Simulation summary

compound & symmetry & system & lab value & functional & remark & result \\
\hline
orthorhombic HfV2N & Cmmm & - & - & mBEEF & - & density of states within about 0.2 eV of the Fermi level 0.932 states/eV per atom; mean Fermi velocity 2.115 10⁵ m/s \\
monoclinic TaNbI6Br2 & C2 & ε_[010] = +1.5%, uniaxial & - & DFT (LDA) & - & calculated band gap 0.38 eV \\
zircon-type ScPO4 & I41/amd & +0.8% uniaxial strain along [100] & - & DFT (LDA) & - & calculated smallest direct gap 4.660 eV \\
Ag4Mg5Tl & P4/mmm & +1.5% biaxial strain in the (001) plane & - & DFT (PBEsol) & - & density of states within about 0.2 eV of the Fermi level 0.297 states/eV per atom; mean in-plane stress, positive in tension 1.394 GPa \\
hexagonal URe2 & - & ε_[0001] = +2%, uniaxial & unstrained URe2 (P63/mmc): volume 18.24 Å³/atom (diffraction) & DFT (r2SCAN) & - & volume 18.0 Å³/atom \\
orthorhombic Ca2AgAuAs2 & Amm2 & - & - & MS1 & doubtful: it includes the strain energy of another functional's geometry & energy relative to the P-6m2 order 2.560 meV/atom \\
tetragonal Ba2ZrTiO6 & P4/mmm & - & Ba2ZrTiO6 (alloy, Pm-3m): band gap 3.3 eV (diffuse reflectance) & DFT (PBEsol) & - & calculated band gap 1.83 eV \\
orthorhombic Ta5Sb & Cmmm & - & - & SCAN & doubtful: it includes the strain energy of another functional's geometry & formation energy -0.08 eV/atom \\